We ran MACE-MPA-0 (machine-learned potential) on In4GaPAs4 (I-4m2) and found that its Hill-averaged shear modulus GH is 23.68 GPa, its Young's modulus (Voigt–Reuss–Hill average) is 62.37 GPa, its c11 is 94.41 GPa, its c12 is 27.44 GPa, its c13 is 47.88 GPa and its c33 is 75.37 GPa.
We ran r²SCAN on MoP2 (No. 36) and found that its lattice constant a is 3.164 angstrom, its b-axis length is 11.19 angstrom, its cell length c is 4.999 angstrom, its crystal density is 5.925 g cm⁻³, its average nearest-neighbor distance is 2.263 angstrom and its shortest interatomic distance is 2.154 angstrom. When MoP2 (Cmc21) is measured, a = 3.13, b = 11.12 Å (single crystal, single-crystal X-ray diffraction, on the paper's own axes).
When Cs4PF (No. 31) is calculated with WC, the cell volume per atom is 42.4 A^3/atom.
We ran r²SCAN on a neutral N vacancy (site 9 of 16) in Si2GeN4 (No. 1) (cell size N_atoms = 28) (remark: doubtful) and found that its net μ_spin per cell is 0.500 Bohr magnetons and its highest spin magnetic moment among all atomic sites is 0.047 Bohr magnetons.
When the (10-10) surface of Ti2CN (R-3m) (5.2 Å film) is calculated with r²SCAN, the DOS near EF (about ±0.2 eV) is 0.574 states/eV per atom.
We ran GGA-PBE on chalcopyrite CuAlSe2 (No. 122) and found that its cell volume per atom is 22.2 A^3/atom. Experiment gives it a volume of 21.54 Å³/atom (diffraction).
We ran r²SCAN on substitutional In on the Hg site (next to 3 S and 1 Te) in Hg3S2Te (No. 156) (sublattice concentration 1/12) and found that its lattice constant a is 4.362 angstrom, its cell length c is 10.68 angstrom, its mean dopant–neighbour distance over the 4 closest atoms is 2.620 angstrom and its change in average atomic volume is 0.937 %.
We ran GGA-PBEsol on a neutral Zr vacancy in ordered Zr0.5Ti0.5O2 (No. 7) (cell size N_atoms = 24) and found that its average outward breathing displacement of the defect's nearest neighbours is 0.253 angstrom and its maximum displacement of a host atom from its unrelaxed position is 1.021 angstrom.